First-principles data

LaCo2GeB (I4mm)
functional: DFT (r2SCAN)
average QTAIM charge of La: 1.48 e
average QTAIM charge of Co: -0.19 e
average QTAIM charge of Ge: -0.54 e
average QTAIM charge of B: -0.56 e

Rb3Cu2ZnF9 (C2)
functional: r²SCAN+U
Cu–F nearest-neighbor distance: 1.89 Å
Zn–F nearest-neighbor distance: 1.98 Å
Rb–F nearest-neighbor distance: 2.82 Å

Rb2ICl (R-3m)
functional: r²SCAN+rVV10
electron effective mass m*: 0.39 m0

BaPt2ZnGa (I-4m2)
functional: DFT (r2SCAN)
DOS at the Fermi level: 0.44 per eV per atom

AgZn5 (P-62m)
functional: DFT (r2SCAN)
shear elastic modulus: 57.6 GPa
modulus of elasticity in tension: 145 GPa
Poisson's ratio (μ): 0.26
ρ: 8.30 g cm⁻³
bulk modulus (K): 101 GPa
A^U: 0.02

Sr2ZnSbN (P21/m)
functional: r²SCAN+rVV10
K/G: 1.55
longitudinal speed of sound: 4.36 km s⁻¹
shear wave velocity: 2.57 km s⁻¹
mean sound speed: 2.84 km s⁻¹
Debye temp.: 291 K
minimum lattice thermal conductivity κ_min: 0.62 W/mK

NbV2Ga3 (Cmmm)
functional: DFT (r2SCAN)
average Bader volume of Nb: 16.1 Å^3
average Bader volume of V: 11.9 Å^3
average Bader volume of Ga: 16.5 Å^3

SrLaPdGe2 (C2/m)
functional: DFT (r2SCAN)
enthalpy of formation: -0.9 eV per atom

NpMoO4(OH)2 (P-1)
functional: r²SCAN+U
Np local moment: 1.75 Bohr magnetons
Mo local moment: 0.52 Bohr magnetons

CdAl2I8 (C2/m)
functional: r²SCAN+rVV10
V/N: 40 A^3/atom

CsYbI3 (Pnma)
functional: r²SCAN+rVV10
electron density-of-states effective mass: 1.1 m0
Nc at 300 K: 2.9e+19 per cm³
CB1–CB2 separation: 0.00 eV
density of states effective mass of holes: 45 m0
effective density of states at the valence band edge at 300 K: 7.5e+21 per cm³
energy offset between the first and second valence bands: 0.00 eV

CuP (Cmcm)
functional: DFT (r2SCAN)
average interband contribution to Im(ε) in the 800–2500 nm range: 9.5

Hf2VNi (P4/mmm)
functional: DFT (r2SCAN)
magnetization M: 0.0 μB per atom

AlWO4 (Cmmm)
functional: GW (G0W0@r²SCAN)
calculated energy band gap: 1.5 eV

Mn(SCN)2 (C2/m)
functional: r²SCAN+rVV10
maximum integrated spin magnetization within an atomic sphere: 3.93 Bohr magnetons
experimental value: ordered moment 4.02 μB (for Mn, at 1.5 K, by neutron diffraction, on a powder)

Cu2Br3F (C2/m)
functional: hybrid DFT (HSE06)
calculated energy band gap: 1.1 eV